Calculations on hexagonal TiZrSbP [P-6m2, No. 187] with r2SCAN yield an atomic volume of 19.6 Å^3/atom.
Calculations on triclinic C8H14O12Zn [P-1, No. 2] with r2SCAN+rVV10 yield an atomic volume of 8.5 Å^3/atom. Experimentally, it has a volume of 9.15 Å³/atom (298 K, diffraction).
With r2SCAN, we obtain for monoclinic Hg2K2TeO6 [C2/m, No. 12] an atomic volume of 16.5 Å^3/atom.
Calculations on hexagonal AuSc4C2S [P-6m2, No. 187] with r2SCAN yield an atomic volume of 16.1 Å^3/atom.